Calculated properties

3C-SiC [F-43m], +2% biaxial strain in the (111) plane by GFN1-xTB (tight binding) → volume 11.6 Å³/atom; vs lab value: unstrained SiC (F-43m): volume 10.35 Å³/atom (diffraction)
TiReSe3Te [P3m1], at 6 GPa by rev-vdW-DF2 → volume 20.2 Å³/atom
CoAl [Cm], +1% biaxial strain in the (010) plane by DFT (PBEsol) → volume 11.9 Å³/atom
Hf2Zr2Ti3N7 [R3m, #160], ε_biax = +0.75% in the (0001) plane by PET-OMAD-S (machine-learned potential) → volume 10.7 Å³/atom
Mg2Pb3S4Se [Imm2, #44] by DFT (PBEsol) → volume 23.2 Å³/atom
AgBiO2 [C2/m] by DFT (PBEsol) → volume 18.0 Å³/atom
Cs2TaNbO6 [P4/mmm, #123] by MACE-MPA-0+D3(BJ) (machine-learned potential) → volume 14.2 Å³/atom
HfZrSnSe6 [P3m1, #156] by PBE+D3(BJ) → volume 24.8 Å³/atom